Experimentally, AuCu (P4/mmm) at ambient pressure has a volume of 14.39 Å³/atom (diffraction). L10 AuCu (space group P4/mmm) (at 9 GPa) was studied in PET-OMAD-S (machine-learned potential), where its volume equals 13.5 Å³ per atom. Within PBE+rVV10L, B11 AgTi (space group P4/nmm, no. 129) ((001) in-plane biaxial strain of -1.5%) (remark: doubtful) is found to have a mean Fermi velocity of 2.445 10⁵ m/s and an energy relative to the unstrained cell of 3.961 meV/atom.